First-principles data

HSE06 predicts that Ge2Bi2Te5 in Cm, No. 8 has a calculated bandgap energy of 0.4 eV.

Experiment gives GaP0.8As0.2 (alloy, F-43m) a band gap of 2.2 eV (300 K). PBE predicts that ordered GaP0.8As0.2 in R3m, No. 160 has a calculated bandgap energy of 1.1 eV.

In the lab, TiO2 (anatase, I41/amd) shows a band gap of 3.2 eV (bulk). PBE gives TiO2 (titanium dioxide) in P6_222, No. 180 a calculated bandgap energy of 3.5 eV.

Experiment gives bulk Sc2Se3 (Fddd) a band gap of 2.13 eV. PW91 gives the (010) surface plane of Sc2Se3 (scandium(III) selenide) in Pnma, No. 62 (5.7 Å film) a calculated bandgap energy of 1.3 eV.

Measurements on PtSe2 (1T, P-3m1) find an optical gap of 0.83 eV (few layers, 2 layers, 4.5 K, spectroscopic ellipsometry). LDA gives a free-standing 2D crystal of 1T-platinum diselenide in P-3m1, No. 164 (2 layers) (remark: doubtful: the gap is so narrow that the bands may be crossed or inverted) a calculated bandgap energy of 0.1 eV.

HSE06@PBE predicts that ordered Ge0.5Si0.5O2 in P2_1/c, No. 14 has a calculated bandgap energy of 5.0 eV.

LDA gives CdZnGeSiO6 in R3, No. 146 a calculated bandgap energy of 2.4 eV.

vdW-DF2 predicts that the (001) surface of HfPtSi in Pnma (18.7 Å film) has a calculated bandgap energy of 0.0 eV.